Computed values

With r2SCAN0, we obtain for Si<sub>Ge</sub><sup>×</sup> (site 3 of 4) in ordered Ge<sub>0.8</sub>Si<sub>0.2</sub> [C2/m] (supercell of 30 atoms) a calculated widest band gap in the vicinity of the Fermi level of 1.632 eV and a calculated E<sub>LUMO</sub> − E<sub>HOMO</sub> of 1.632 eV. Measurements on undoped Ge0.8Si0.2 (alloy, Fd-3m) find a band gap of 0.86 eV (single crystal).

With PBEsol, we obtain for TaWMo (100) [Fmm2] (t<sub>film</sub> = 4.8 Å) a WF of 4.1 eV.

Calculations on Cu<sub>3</sub>RhCo<sub>2</sub>Al<sub>6</sub> [Cmmm] with vdW-DF2 yield a N(E) within ~0.4 eV of E<sub>F</sub> of 0.459 states/eV per atom and a spin polarization P close to the Fermi level of -14.54 %.

Calculations on Eu substituting for La in La2O2Se [P-3m1] (1 in 12) with r2SCAN yield a total spin moment m<sub>s</sub> of the cell of 6.005 Bohr magnetons and a highest spin moment of any atom of 6.094 Bohr magnetons.

Calculations on C15 MgZn2 [Fd-3m] with PBE yield a lattice constant a of 7.385 Å.

Calculations on HfMoSi (100) [Pnma] (t<sub>film</sub> = 10.4 Å) with PBEsol yield a N(E) within ~0.2 eV of E<sub>F</sub> of 0.648 states/eV per atom.

Calculations on HfZr<sub>2</sub>N<sub>3</sub> (010) [Immm] (t<sub>film</sub> = 4.5 Å) with LDA yield a calculated bandgap of 0.0 eV.

With PBEsol+D3, we obtain for a neutral As vacancy in Al3PAsSb [P3m1] (24-atom cell) (remark: doubtful: the moment doesn't fit the electron count, so bands are partly filled on this k-mesh) a total spin moment m<sub>s</sub> of the cell of 0.767 Bohr magnetons and a highest spin moment of any atom of 0.038 Bohr magnetons.

Calculations on the (11-20) surface of CuPt-ordered In2SbAs [R3m] (4.4 Å film) with HSE06 yield a calculated bandgap of 1.9 eV. Experiment gives InAs0.50Sb0.50 (alloy, zinc blende, F-43m) a band gap of 0.11 eV (film, 5 K, magneto-infrared transmission).

With AM05, we obtain for As<sub>Al</sub><sup>×</sup> (site 4 of 4) in Ga<sub>2</sub>Al<sub>4</sub>PAs<sub>5</sub> [Cm] (36-atom host supercell, chemical potentials taken from the elemental phases) (remark: doubtful: it includes the strain energy of another functional's geometry) an E<sub>form</sub> of 2.1 eV.

With PBE, we obtain for Ga<sub>3</sub>Al<sub>3</sub>Sb<sub>3</sub>Bi<sub>2</sub>As [Cm] a density ρ of 5.314 g/cm³, a ⟨d<sub>NN</sub>⟩ of 2.625 Å, a lattice constant a of 7.599 Å, a cell parameter along the b axis of 13.18 Å, a c-axis lattice parameter of 7.601 Å and a lattice parameter β (conventional cell) of 109.4 degrees.

With LAK, we obtain for LaO<sub>8</sub>ScTa<sub>2</sub> [C222] (remark: doubtful) an electron effective mass of 0.52 m₀.

Calculations on w-boron nitride (11-20) (t<sub>film</sub> = 3.8 Å) with HSE06@PBE yield an ionization potential (IP) of 7.1 eV.

Calculations on ordered Zr<sub>0.5</sub>Ti<sub>0.5</sub>N (11-20) [R-3m] (t<sub>film</sub> = 9.3 Å) with vdW-DF-cx (remark: doubtful: it includes the strain energy of another functional's geometry) yield a specific surface energy of 3.0 J/m2.

With LAK, we obtain for Hf<sub>Ta</sub> in A15 Ta<sub>3</sub>Sn (16.7% Hf doping) (remark: doubtful: the average over energy may be far from the value at the Fermi level itself, and can even change the other way) a N(E) within ~0.4 eV of E<sub>F</sub> of 0.966 states/eV per atom.

Calculations on Ca<sub>4</sub>F<sub>6</sub>BrCl [Pm] with PBE yield a calculated bandgap of 5.2 eV.

Calculations on Ga<sub>3</sub>P<sub>2</sub>Sb [Imm2] with PET-OMat-S (machine-learned potential) yield a mean atomic volume of 24 Å³/atom.

With LDA, we obtain for SnPtS<sub>4</sub> [P2/m] a direction-averaged hole mass m<sub>h</sub> (harmonic mean) of 0.462 m₀.

With PBE, we obtain for TiGeSi (001) [C2/c] (t<sub>film</sub> = 6.5 Å) a WF of 3.9 eV.

With PBEsol, we obtain for marcasite-type iron diselenide (010) [Pnnm] (t<sub>film</sub> = 8.7 Å) (remark: doubtful: it includes the strain energy of another functional's geometry) a specific surface energy of 1.2 J/m2.

With HSE06@PBE, we obtain for HfSn<sub>3</sub>S<sub>8</sub> [R-3m] a calculated widest band gap in the vicinity of the Fermi level of 1.547 eV and a calculated E<sub>LUMO</sub> − E<sub>HOMO</sub> of 1.547 eV.

With PET-OMat-S (machine-learned potential), we obtain for GaAl<sub>5</sub>As<sub>5</sub>P [Cm] a mean atomic volume of 18 Å³/atom.

With r2SCAN+rVV10, we obtain for a two-dimensional structure of Sb<sub>4</sub>SSe<sub>2</sub>Te<sub>3</sub> [Cm] (1-layer-thick film) (remark: doubtful) a CBM depth below vacuum of 4.1 eV.

Calculations on Sb substituting for Nb in NbWS4 [R3m] (1 in 4) with PBE+D3(BJ) yield a lattice constant a of 3.267 Å, a c-axis lattice parameter of 35.76 Å, an average nearest-neighbor distance at the 6-coordinate dopant site of 2.591 Å and a relative variation of the volume per atom of 3.414 %.

Calculations on Ga<sub>Si</sub> (next to 3 Mo, 5 Si, 1 Ta and 1 Ti) in TiTaMo<sub>2</sub>Si<sub>8</sub> [C222] (6.25% Ga doping) with optB88-vdW yield a N(E) within ~0.4 eV of E<sub>F</sub> of 0.368 states/eV per atom.

Calculations on H<sub>i</sub><sup>×</sup> in L12 Ni<sub>3</sub>Fe [Pm-3m] (supercell of 32 atoms) with PBEsol yield a largest displacement of a host atom of 0.032 Å.

With PBEsol, we obtain for a (001)-oriented surface of barium disulfide (BaS<sub>2</sub>) [Cmcm] (t<sub>film</sub> = 15.0 Å) a calculated smallest direct gap of 1.489 eV.

Calculations on WMo3S4Se4 [P3m1] with GFN1-xTB (tight binding) (remark: doubtful: it relaxed to a cell whose proportions differ from the given one's by over 8%) yield a calculated widest band gap in the vicinity of the Fermi level of 0.768 eV and a calculated E<sub>LUMO</sub> − E<sub>HOMO</sub> of 0.768 eV.

With r2SCAN+D3(BJ)-ATM, we obtain for Na<sub>2</sub>LiRh<sub>3</sub>O<sub>6</sub> (010) [C2/m] (t<sub>film</sub> = 14.1 Å) a specific surface energy of 2.2 J/m2.

With PBE, we obtain for NiAg (110) [Pm-3m] (t<sub>film</sub> = 12.7 Å) a N(E) within ~0.2 eV of E<sub>F</sub> of 1.367 states/eV per atom and a highest spin moment of any atom of 0.514 Bohr magnetons.

With vdW-DF2, we obtain for H<sub>i</sub><sup>×</sup> in ZrTaCN [R3m] (28-atom host supercell, chemical potentials taken from the elemental phases) (remark: doubtful: it includes the strain energy of another functional's geometry) an E<sub>form</sub> of 1.9 eV.

Calculations on Sn<sub>Si</sub><sup>×</sup> (site 1 of 4) in ordered Sn<sub>0.1</sub>Si<sub>0.4</sub>Ge<sub>0.5</sub> [Imm2] (30-atom host supercell, chemical potentials taken from the elemental phases) with PET-OMAD-S (machine-learned potential) yield an E<sub>form</sub> of 0.2 eV.